orthorhombic Cu3PSe4 in Pmn21 was studied in B3PW91, where its calculated max. energy gap near E_F equals 1.365 eV and its calculated E_LUMO − E_HOMO equals 1.365 eV. Experiment gives Cu3PSe4 (Pmn21) a band gap of 1.35 eV (optical band gap).
Within HSE06, orthorhombic SrLaAuSTe2 in Cmcm is found to have a calculated max. energy gap near E_F of 1.455 eV and a calculated E_LUMO − E_HOMO of 1.455 eV.
In at the Cu position in chalcopyrite CuBS2 (sublattice concentration 1/10) was studied in LDA, where its calculated max. energy gap near E_F equals 1.027 eV and its calculated E_LUMO − E_HOMO equals 0.215 eV. In experiments on CuBS2 (I-42d), the optical gap is 3.61 eV (at an unstated temperature, by diffuse reflectance, on a powder).
Within HSE06, HgAl2S4 in I-4 is found to have a calculated max. energy gap near E_F of 3.132 eV and a calculated E_LUMO − E_HOMO of 3.132 eV.
CsCrTe2 in R3m was studied in HSE06, where its calculated max. energy gap near E_F equals 0.841 eV, its calculated E_LUMO − E_HOMO equals 0.841 eV and its maximum site-projected spin moment equals 3.437 Bohr magnetons.
Within HSEsol, a sheet of ZrTi2Sn2Se10 is found to have a calculated max. energy gap near E_F of 0.916 eV and a calculated E_LUMO − E_HOMO of 0.916 eV.
Ti at the Ge position (6-fold site) in gamma-Ge3N4 in Fd-3m (sublattice concentration 1/24) was studied in HSE06, where its calculated max. energy gap near E_F equals 3.069 eV and its calculated E_LUMO − E_HOMO equals 3.069 eV.
tetragonal SrCu2B2O6 in I4/mcm was studied in HSEsol (remark: not the ground state; doubtful), where its calculated max. energy gap near E_F equals 3.191 eV.